Cs₂SnSe₃ (space group #12), Sr substituting for Cs (7-fold site), 8.33% Sr doping
functional: r²SCAN
theoretical width of the largest electronic gap close to EF: 1.439 eV
theoretical HOMO-LUMO gap: 0.384 eV

Rb2PtS2 (space group Immm)
functional: HSE06@PBE
theoretical width of the largest electronic gap close to EF: 2.314 eV
theoretical HOMO-LUMO gap: 2.314 eV

Ba₂SnO₄ (space group #139)
functional: HSE06@PBE
theoretical width of the largest electronic gap close to EF: 3.990 eV
theoretical HOMO-LUMO gap: 3.990 eV

ZrSnS₄ (space group #164), vanadium substituting for Zr, 1 of 4 replaced
functional: optB88-vdW+U
theoretical width of the largest electronic gap close to EF: 0.449 eV
theoretical HOMO-LUMO gap: 0.000 eV

beta-Si3N4 (space group P63/m)
functional: GGA-PBEsol
theoretical width of the largest electronic gap close to EF: 4.179 eV
theoretical HOMO-LUMO gap: 4.179 eV
measured: Si3N4 (amorphous): band gap 5.0 eV (stoichiometric)

4H-SiC (space group P63mc), N substituting for C (site 2 of 2), 2.78% N
functional: PBE+D3(BJ)
theoretical width of the largest electronic gap close to EF: 2.111 eV
theoretical HOMO-LUMO gap: 0.000 eV
measured: undoped SiC (4H, P63mc): band gap 3.26 eV (indirect)

ordered Cd₀.₈Hg₀.₂S (space group #8)
functional: r²SCANh
theoretical width of the largest electronic gap close to EF: 1.470 eV
theoretical HOMO-LUMO gap: 1.470 eV

CrO₃ (space group #40)
functional: r²SCAN0
theoretical width of the largest electronic gap close to EF: 4.405 eV
theoretical HOMO-LUMO gap: 4.405 eV
measured: optical gap 2.0 eV

ordered In₀.₇₅Ga₀.₂₅P (space group #156), neutral P vacancy defect (site 3 of 8), 48 atoms per supercell
functional: HSE
remark: doubtful: a missing or small moment may come from starting with too little spin, or none
theoretical width of the largest electronic gap close to EF: 0.719 eV
theoretical HOMO-LUMO gap: 0.000 eV
total magnetization of the cell: 0.000 μB
largest atomic spin magnetic moment: 0.000 μB
measured: In0.75Ga0.25P (P63mc): band gap 1.6 eV (nanostructure, 10 K, photoluminescence assigned to band-to-band emission)

ordered Hf₀.₅Zr₀.₅S₂ (space group #164), P substituting for S (next to 3 Hf), 1-in-16 doping, with +1.5% equibiaxial strain parallel to (0001)
functional: r²SCAN
theoretical width of the largest electronic gap close to EF: 0.518 eV
theoretical HOMO-LUMO gap: 0.000 eV

ordered Zn₀.₅Cd₀.₅Te (space group #160), neutral Te vacancy defect (next to 1 Cd and 3 Zn), 28 atoms per supercell
functional: PBE0@PBE
theoretical width of the largest electronic gap close to EF: 2.417 eV
theoretical HOMO-LUMO gap: 2.417 eV

ordered In₀.₅Ga₀.₅AlO₃ (space group #146), neutral Ga on the Al site (site 2 of 2), 40 atoms per supercell
functional: GGA-PBEsol
theoretical width of the largest electronic gap close to EF: 2.996 eV
theoretical HOMO-LUMO gap: 2.996 eV

GaAs, P substituting for As, 1 of 16 replaced
functional: GGA-PBE
theoretical width of the largest electronic gap close to EF: 0.238 eV
theoretical HOMO-LUMO gap: 0.238 eV
measured: undoped GaAs (F-43m): band gap 1.43 eV (bulk)

HfSn₃S₈ (space group #166)
functional: HSE
theoretical width of the largest electronic gap close to EF: 1.639 eV
theoretical HOMO-LUMO gap: 1.639 eV

AlAs, Te substituting for As, 1 of 16 replaced
functional: PBE0
theoretical width of the largest electronic gap close to EF: 1.910 eV
theoretical HOMO-LUMO gap: 0.000 eV
measured: undoped AlAs (F-43m): band gap 2.16 eV (approximate)

ordered Ge₀.₁Si₀.₉ (space group #160)
functional: GFN1-xTB (tight binding)
theoretical width of the largest electronic gap close to EF: 0.514 eV
theoretical HOMO-LUMO gap: 0.514 eV

H₂CdGeO₄ (space group #6)
functional: HSE
theoretical width of the largest electronic gap close to EF: 3.144 eV
theoretical HOMO-LUMO gap: 3.144 eV

AlP (space group Imm2), under -1% of biaxial strain in the (110) plane
functional: PBEsol+D3(BJ)
theoretical width of the largest electronic gap close to EF: 1.315 eV
theoretical HOMO-LUMO gap: 1.315 eV
measured: unstrained AlP (F-43m): band gap 2.45 eV (300 K, indirect absorption edge)

Ga₂BP₃ (space group #9), neutral B on the Ga site (site 1 of 2), 36 atoms per supercell
functional: HSE06@PBE
theoretical width of the largest electronic gap close to EF: 1.713 eV
theoretical HOMO-LUMO gap: 1.713 eV

SrCa3F8 (space group Pm-3m), O substituting for F, 12.5% O
functional: GGA-PBEsol
theoretical width of the largest electronic gap close to EF: 5.069 eV
theoretical HOMO-LUMO gap: 0.166 eV

ordered Sn₀.₂Si₀.₈C (space group #82), neutral C vacancy defect (next to 3 Si and 1 Sn), 30 atoms per supercell
functional: GGA-PBEsol
theoretical width of the largest electronic gap close to EF: 1.083 eV
theoretical HOMO-LUMO gap: 0.442 eV

MgZn₅S₃Se₃ (space group #156)
functional: HSE06@PBE
theoretical width of the largest electronic gap close to EF: 2.717 eV
theoretical HOMO-LUMO gap: 2.717 eV

sellaite (MgF₂), neutral F vacancy defect, 24 atoms per supercell
functional: HSE06@PBE
theoretical width of the largest electronic gap close to EF: 6.199 eV
theoretical HOMO-LUMO gap: 1.481 eV
measured: undoped MgF2 (P42/mnm): band gap 12.4 eV (reflectance)

Mo2S3Se (space group Pm)
functional: HSE06@PBE
theoretical width of the largest electronic gap close to EF: 1.316 eV
theoretical HOMO-LUMO gap: 1.316 eV
measured: Mo2S3Se (alloy, P63/mmc): optical gap 1.79 eV (1 layer, photoluminescence)

polar orthorhombic ZrO₂, neutral O vacancy defect (4-fold site), 24 atoms per supercell
functional: HSE06@PBE
theoretical width of the largest electronic gap close to EF: 3.267 eV
theoretical HOMO-LUMO gap: 1.952 eV
measured: undoped ZrO2 (phase not stated): band gap 5.8 eV

ScIn₂GaO₆ (space group #146), Pb substituting for Ga, 1 of 4 replaced
functional: GGA-PBEsol
theoretical width of the largest electronic gap close to EF: 1.431 eV
theoretical HOMO-LUMO gap: 0.000 eV

ordered W₀.₅Mo₀.₅Se₁.₅Te₀.₅ (space group #156)
functional: GGA-PBEsol
theoretical width of the largest electronic gap close to EF: 0.594 eV
theoretical HOMO-LUMO gap: 0.594 eV

tetragonal PbTiO₃, +0.5% biaxial strain in the (001) plane
functional: rSCAN
theoretical width of the largest electronic gap close to EF: 2.238 eV
theoretical HOMO-LUMO gap: 2.238 eV

hexagonal Y₂O₃ (space group #164), N substituting for O (6-fold site), 11.1% N doping
functional: vdW-DF-C09
theoretical width of the largest electronic gap close to EF: 2.806 eV
theoretical HOMO-LUMO gap: 0.000 eV
measured: undoped Y2O3 (cubic, Ia-3): band gap 5.6 eV

HfSSe, neutral Hf vacancy defect (next to 4 S and 2 Se) in a sheet, 36 atoms per supercell
functional: SCAN
remark: doubtful: the moment doesn't fit the electron count, so bands are partly filled on this k-mesh
theoretical width of the largest electronic gap close to EF: 1.105 eV
theoretical HOMO-LUMO gap: 0.000 eV

CaMgAsBr (space group #25), neutral As vacancy defect, 32 atoms per supercell
functional: HSE
remark: doubtful
theoretical width of the largest electronic gap close to EF: 0.773 eV

Be₃ZnO₄ (space group #121), neutral Zn vacancy defect, (001)-oriented, in-plane biaxial strain of +0.5%, supercell size 40 atoms
functional: GGA-PBEsol
theoretical width of the largest electronic gap close to EF: 4.218 eV
theoretical HOMO-LUMO gap: 0.000 eV